First-principles data

Zn5Se4S [I-4m2]; evGW0 from r2SCAN; lowest direct quasiparticle bandgap at the evGW₀ level 3.01 eV [expt.: ZnS0.2Se0.8 (P63mc): band gap = 2.84 eV (nanostructure, UV-vis absorption edge)]
Be₃₂Se₃₁Br [P4̄3m]; r2SCAN meta-GGA; formation energy per atom -0.90 eV/atom
GaSc₂Te [Cmcm], point defect V_{Ga}[0]; r2SCAN+rVV10; ΔM_tot per vacancy 1.96 μB
Ca₂SrO₃ [Immm]; r2SCAN meta-GGA; magnetization M 0.00 μB/atom
WTa₆ [R3̄], (145̄0) slab; r2SCAN+rVV10; electron work function 4.94 eV
L12 Pd3Sn [Pm-3m], (111) surface; RPBE; DFT-RPBE adsorption energy E_ads of H -0.518 eV; CO adsorption energy using the revised PBE functional of Hammer, Hansen and Nørskov -1.50 eV; ΔE(*H) − ΔE(*CO) (GGA-RPBE) 0.98 eV
Heusler MnNi₂Ge [Fm3̄m]; r2SCAN meta-GGA; largest local moment 3.68 μB; μ_0M_s 1.06 T; absolute value of the spin polarization at E_F 22 %; energy change from FM to the most stable non-FM ordering 83 meV per magnetic atom
Cd₃PbAg₈Si₄Te₈Se₈ [C2]; G₀W₀@r2SCAN (with r2SCAN's spin-orbit coupling added); theoretical min. direct gap (G0W0, incl. SOC) 1.49 eV; theoretical G0W0+SOC direct–fundamental gap difference 0.00 eV
Ge₅Se₆ [C2/m], (1 0 1̄) slab; r2SCAN meta-GGA; specific surface energy 0.14 J/m^2
In₂PdBaSi [I4mm], (1 1 2) slab; RPBE; DFT-RPBE adsorption energy E_ads of H -0.54 eV; OH adsorption energy using the revised PBE functional of Hammer, Hansen and Nørskov -0.90 eV; ΔE(*H) − ΔE(*OH) (GGA-RPBE) 0.36 eV
FeMgLi₂Si₅O₁₃ [P1̄], (0 1 0) slab, on: cation; r2SCAN meta-GGA; ΔE_ads(H₂O) at a metal/metalloid cation site -1.14 eV; ΔE_ads(NH₃) at a metal/metalloid cation site -0.99 eV; adsorption energy difference (H₂O minus NH₃) at a metal or metalloid cation site -0.14 eV
Ta₂Ba₃S₇ [I4/mmm]; r2SCAN+rVV10; magnetization M 0.00 μB/atom
ordered Mg₀.₂₅Zn₀.₇₅Te [I4̄2m]; the study of doping limits (r2SCAN+rVV10, against HSE06's band edges); n-type doping limit below the CBM 0.45 eV; p-type pinning level E_pin − E_VBM -0.25 eV
NpSm₆O₁₂ [R3̄]; r2SCAN meta-GGA; shear modulus 61 GPa; elastic modulus 160 GPa
Rh₂Sb [Pnma]; r2SCAN+rVV10; magnetization M 0.00 μB/atom
columbite-type MgV2O6 [Pbcn]; SCAN; magnetization M 0.00 μB/atom
InRb₃O₃ [P2₁/c], (1 0 1̄) slab; r2SCAN meta-GGA; specific surface energy 0.38 J/m^2
Bi₈AgPd₇Y₈ [F4̄3m]; r2SCAN meta-GGA; formation energy per atom -0.97 eV/atom
Na2SrAl4Si4O16 [Iba2]; HSE06 hybrid DFT; theoretical band-gap energy 6.63 eV
GaFe [P6/mmm]; r2SCAN meta-GGA; ρ 6.98 g/cc; energy relative to competing phases -4 meV per atom; cohesive energy per atom 3.87 eV/atom; DOS at E_F 0.22 per eV per atom
thallium calcium bromide (TlCaBr₃) [Cmcm]; r2SCAN's harmonic phonons; zero-point renormalization of the band gap at fixed lattice parameters (r2SCAN phonons) -202 meV; electron–phonon band gap shift at 300 K from r2SCAN phonons, excluding thermal expansion -508 meV
Sn₂Au₅ [C2/c]; r2SCAN meta-GGA; volume 20.7 A^3/atom
Pd₅B₂ [C2/c], (1 0 0) slab; r2SCAN meta-GGA; electron work function 4.53 eV
GeAs₄Te₇ [P3̄m1]; HSE06 hybrid DFT; theoretical band-gap energy 0.54 eV
FeMo₂₄W₇ [Fm3̄m]; r2SCAN meta-GGA; magnetization M 0.10 μB/atom
Al₅Sb₃Te₃ [Pmm2]; the study of doping limits (r2SCAN+rVV10, against HSE06's band edges); n-type doping limit below the CBM 0.25 eV; p-type pinning level E_pin − E_VBM -0.03 eV; min(n-type doping limit below CBM, p-type doping limit above VBM) -0.03 eV
Au₅Ba₈ [C2/m], (3 1 2̄) slab; r2SCAN meta-GGA; specific surface energy 0.35 J/m^2
ScBe2 [P6/mmm], (11-22) surface; r2SCAN+rVV10; specific surface energy 1.75 J/m^2
ZnAg₂GeTe₃S [Cm], (1 3 0) slab, against: water; r2SCAN+rVV10; ionisation energy I at the semilocal level 4.74 eV; EA (semi-local DFT) 4.61 eV
ZrTa2C3 [P-3m1]; r2SCAN, for its lowest face; γ_s 1.73 J/m^2; electron work function 3.36 eV
CoBiC₃O₃ [I4₁/amd]; r2SCAN+rVV10; volume 16.6 A^3/atom [expt.: volume = 17.93 Å³/atom (diffraction)]
Be₁₇Mg₂ [R3̄m]; r2SCAN+rVV10; ρ 1.89 g/cc; energy relative to competing phases 57 meV per atom; cohesive energy per atom 3.61 eV/atom; DOS at E_F 0.23 per eV per atom